Ba2NF (space group R-3m), pressurized to 4 GPa | DD-RSH-CAM | calculated band gap: 2.41 eV
Y2PdZnAl4 (space group Amm2) | OFR2 | calculated band gap: 0.00 eV
CoPtCu2 (space group C2/m) | DFT-HSE06 | calculated band gap: 0.00 eV
Al4P3As (space group P-4m2), -1.6% uniaxial strain along [100] | MN12-SX | calculated band gap: 2.01 eV
TeP2O6F2 (space group P-3), -0.5% biaxial strain in the (0001) plane | HSE06+D3 | calculated band gap: 5.18 eV
ScSnSbTe4 (space group R3m), uniaxial strain ∥ [0001]: -2% | HSEsol | calculated band gap: 0.54 eV
Mo3Nb (space group Cmcm) | PBEsol+DMFT | calculated band gap: 0.00 eV
Y2Pd2Ge (space group Immm), cell parameters taken from La2Pd2Ge | DFT-HSE06 | calculated band gap: 0.00 eV
CsCuCdS2 (space group Cmme) | AK13 | calculated band gap: 3.41 eV
Ga2AlN3 (space group C222_1) | GW (G0W0@r2SCAN) | calculated band gap: 4.05 eV; vs observed: Ga2AlN3 (alloy, P63mc): band gap = 4.09 eV (film, photoluminescence peak)
HgGaTeI (space group P3m1) | HSE06+D3 | calculated band gap: 1.55 eV
W4V2CN (space group P-3m1) | DFT-HSE06 | calculated band gap: 0.00 eV
Bi2O2Se (space group I4/mmm), at 2.5 GPa | PBE0 | calculated band gap: 1.86 eV
BeSe (space group P4/nmm), uniaxial strain ∥ [100]: -0.5% | HSE06+D3 | calculated band gap: 3.57 eV; vs observed: unstrained BeSe (adamantine, F-43m): band gap = 4.3 eV (300 K)
TiMoReS6 (space group Cm), pressurized to 3 GPa | PBEsol+DMFT | calculated band gap: 0.00 eV
InGaAl2N4 (space group P-42m) | r2SCAN+SOC | calculated band gap: 2.37 eV
MgCdZn2Se2S2 (space group C2), -2.25% (001) biaxial strain, out-of-plane dimension fixed | DFT-HSE06 | calculated band gap: 2.89 eV
AuCuHgGeS4 (space group I-4), cell parameters taken from AuCuHgSiS4 | HISS+SOC | calculated band gap: 1.29 eV
TiNbGe (space group P4/nmm) | MS2 | calculated band gap: 0.00 eV
Cs2TiBr4Cl2 (space group I4/mmm) | DD-RSH-CAM+SOC | calculated band gap: 4.33 eV
Sn4Si3C (space group P3m1), (0001) plane strained biaxially by +1.5% | DFT-HSE06 | calculated band gap: 0.00 eV
InTaSe4 (space group P2/c), +2% uniaxial strain along [100], other dimensions held | HISS+SOC (remark: doubtful) | calculated band gap: 0.50 eV
ScNaSe2 (space group R3m) | DFT-HSE06 | calculated band gap: 2.40 eV
CaZn (space group Cmcm) | DFT-HSE06 | calculated band gap: 0.00 eV